Simulation summary

L12 AuCu₃, at a pressure of 4 GPa | LDA | electronic density of states near the Fermi level (within about 0.2 eV): 0.264 states/eV per atom
TiVGe₂ (P4/mmm) | r2SCAN | electronic density of states near the Fermi level (within about 0.2 eV): 0.835 states/eV per atom | average band velocity magnitude at EF: 2.616 10⁵ m/s
WMoGe (I-4m2) | PBEsol | electronic density of states near the Fermi level (within about 0.2 eV): 0.728 states/eV per atom | direction-averaged ωp: 4.824 eV | Drude ħω_p (ab-plane component): 4.570 eV | Drude ħω_p (c-axis component): 5.296 eV | ρ × λ (directional average): 10.93 10⁻¹⁶ Ω m² | ρλ figure of merit for basal-plane transport: 12.09 10⁻¹⁶ Ω m²
ZrVB₂ (P4/mmm), constrained to the ZrVC₂ lattice | PBEsol | electronic density of states near the Fermi level (within about 0.2 eV): 0.338 states/eV per atom | average band velocity magnitude at EF: 6.666 10⁵ m/s | direction-averaged ωp: 6.237 eV | Drude ħω_p (ab-plane component): 6.134 eV | Drude ħω_p (c-axis component): 6.439 eV | ρ × λ (directional average): 8.869 10⁻¹⁶ Ω m²
D022 niobium trialuminide (I4/mmm) | rev-vdW-DF2 | electronic density of states near the Fermi level (within about 0.2 eV): 0.132 states/eV per atom
Hf₂ZrC₂N (P-3m1), constrained to the Hf₂TaC₂N lattice | r2SCAN | electronic density of states near the Fermi level (within about 0.2 eV): 0.150 states/eV per atom | direction-averaged ωp: 5.538 eV | Drude ħω_p (ab-plane component): 6.047 eV | Drude ħω_p (c-axis component): 4.345 eV | ρ × λ (directional average): 15.47 10⁻¹⁶ Ω m² | ρλ figure of merit for basal-plane transport: 13.02 10⁻¹⁶ Ω m²
beta-tin | LDA+SOC | electronic density of states near the Fermi level (within about 0.2 eV): 0.451 states/eV per atom | average band velocity magnitude at EF: 12.87 10⁵ m/s
TiTaC₂ (I4₁/amd) | PBE | electronic density of states near the Fermi level (within about 0.2 eV): 0.284 states/eV per atom
aluminum, -0.5% biaxial strain parallel to (110) | PBEsol | electronic density of states near the Fermi level (within about 0.2 eV): 0.406 states/eV per atom | average band velocity magnitude at EF: 14.26 10⁵ m/s | direction-averaged ωp: 12.42 eV | ρ × λ (directional average): 5.035 10⁻¹⁶ Ω m²; vs lab value: unstrained Al (Fm-3m): plasma energy = 15 eV, product of resistivity and mean free path = 7.6 10⁻¹⁶ Ω m² (single crystal, by Fuchs' model, residual resistivity against thickness)
LiGaSb (P6₃/mmc) | PBEsol | electronic density of states near the Fermi level (within about 0.2 eV): 0.206 states/eV per atom | direction-averaged ωp: 5.407 eV | Drude ħω_p (ab-plane component): 4.024 eV | Drude ħω_p (c-axis component): 7.439 eV | ρ × λ (directional average): 17.87 10⁻¹⁶ Ω m² | ρλ figure of merit for basal-plane transport: 26.47 10⁻¹⁶ Ω m²
MoAg (P4/nmm), on the lattice of ZrAg | PBEsol | electronic density of states near the Fermi level (within about 0.2 eV): 0.987 states/eV per atom | average band velocity magnitude at EF: 3.615 10⁵ m/s | direction-averaged ωp: 4.766 eV | Drude ħω_p (ab-plane component): 4.870 eV | Drude ħω_p (c-axis component): 4.550 eV | ρ × λ (directional average): 9.958 10⁻¹⁶ Ω m²
RuRh (R-3m) | RPBE | electronic density of states near the Fermi level (within about 0.2 eV): 1.114 states/eV per atom | average band velocity magnitude at EF: 5.754 10⁵ m/s
bcc sodium | PBEsol | electronic density of states near the Fermi level (within about 0.2 eV): 0.462 states/eV per atom | average band velocity magnitude at EF: 10.59 10⁵ m/s | modulus of rigidity (Hill average): 2.74 GPa | VRH Young's modulus: 7.35 GPa | elastic tensor component C11: 8.67 GPa | elastic tensor component C12: 7.32 GPa; vs lab value: shear modulus = 2.1 GPa (Voigt-Reuss-Hill average of measured elastic constants), Young's modulus = 6.8 GPa (bcc), C11 = 7.69 GPa (bcc, single crystal, 299 K, adiabatic), C12 = 6.22 GPa (bcc, single crystal)
L21 HfNi₂Ga, constrained to the TaNi₂Ga lattice | LDA | electronic density of states near the Fermi level (within about 0.2 eV): 0.669 states/eV per atom | average band velocity magnitude at EF: 3.658 10⁵ m/s | maximum site-projected spin moment: 0.000 μ_B
bct indium, +3% [001]/[100] shear strain | PW91 | electronic density of states near the Fermi level (within about 0.2 eV): 0.462 states/eV per atom | average band velocity magnitude at EF: 14.22 10⁵ m/s | elastic strain energy: 0.429 meV per atom | τ_shear: 0.195 GPa
AlB2-type ZrB2 (P6/mmm), +1.6% uniaxial strain along [11-20] | rev-vdW-DF2 | electronic density of states near the Fermi level (within about 0.2 eV): 0.100 states/eV per atom | elastic strain energy: 4.238 meV per atom | σ_uniaxial (tensile > 0): 7.991 GPa